Simulation summary

Within LDA, Pb2STe (C2/m) is found to have a theoretical smallest direct gap of 0.496 eV.
Within SevenNet-0 (machine-learned potential), trigonal RhCo2Ni (#156) is found to have an elastic constant C44 of 41.63 GPa, a Poisson's ratio (Hill average) of 0.378, a longitudinal speed of sound in a polycrystal of 5.527 km/s, a transverse speed of sound in a polycrystal of 2.445 km/s and an elastic Debye temperature of 359.5 K.
Within HSE06, a (010)-oriented surface of orthorhombic KSr2RuO5 (#71) (12.2 Å thin film) (remark: not the ground state; doubtful) is found to have a theoretical band gap of 0.8 eV.
Within LDA, monoclinic BaSrPdAg (#5) is found to have a density of states within about 0.4 eV of the Fermi level of 0.521 states/eV per atom.
stannite CZTSe was studied in PBEsol, where its lattice constant a equals 5.671 Å and its lattice constant c equals 11.30 Å. As measured, it has a = 5.688, c = 11.401 Å (powder XRD).
C on the N site (C_N) (site 1 of 3) in hexagonal VW5N6 (#187) (site fraction 1/24) was studied in rMS-RPBEl (remark: doubtful: it includes the strain energy of another functional's geometry), where its substitution energy equals -0.9 eV.
monoclinic Hf5TiN5 (#12) was studied in PET-OMAD-S (machine-learned potential), where its shear modulus (Hill average) equals 128.0 GPa, its Young's modulus (Hill average) equals 323.0 GPa, its Poisson's ratio (Hill average) equals 0.262, its longitudinal speed of sound in a polycrystal equals 5.592 km/s, its transverse speed of sound in a polycrystal equals 3.175 km/s and its elastic Debye temperature equals 458.9 K.
Within r2SCAN, hexagonal Zr5Si4 (#193) is found to have a lattice constant a of 8.224 Å and a lattice constant c of 5.648 Å.
Within LDA, the neutral As self-interstitial (As_i) in monoclinic La6AsP2Se3 (#12) (calculated in a cell of 36 atoms) is found to have a density of states within about 0.4 eV of the Fermi level of 0.342 states/eV per atom.
A neutral missing Sc atom (v_Sc) in cubic ScHfPtPd (#216) (32-atom cell, μ_i = μ_i(pure element)) was studied in PBEsol, where its formation energy equals 2.3 eV.
Bi on the Li site (Bi_Li) in trigonal lithium niobate (site fraction 1/8) was studied in r2SCAN+rVV10, where its substitution energy equals 5.9 eV.
Within HSE06, monoclinic MgAg2SnTe3Se (#8) is found to have an energy of mixing from MgAg2SnTe4 and MgAg2SnSe4 in the I-42m structure of 6.342 meV/atom.
Within r2SCAN+SOC, a neutral Ar interstitial (Ar_i) in tetragonal Sr2Ag3GaAl4 (#115) (calculated in a cell of 30 atoms) is found to have a density of states within about 0.4 eV of the Fermi level of 0.387 states/eV per atom.
A neutral missing Ti atom (v_Ti) in orthorhombic ScTiN (#62) (calculated in a cell of 24 atoms) was studied in r2SCAN, where its density of states within about 0.4 eV of the Fermi level equals 0.761 states/eV per atom.
Within HSE06, the (001) surface of YRe4Si2 (P42/mnm) (4.1 Å film) is found to have a work function of 4.5 eV.
A (11-20)-oriented surface of hexagonal Nb2CSi (#194) (6.4 Å thin film) was studied in rev-vdW-DF2, where its work function equals 4.2 eV.